| crystal | space group | system | lab value | method | band gap in PBE [eV] |
|---|---|---|---|---|---|
| tetragonal CaAl2S4 (calcium thioaluminate) | I-4, tetragonal | compare: structure | CaAl2S4 (Fddd): band gap 4.83 eV (single crystal, 13 K, optical absorption) | PBE | 3.95 |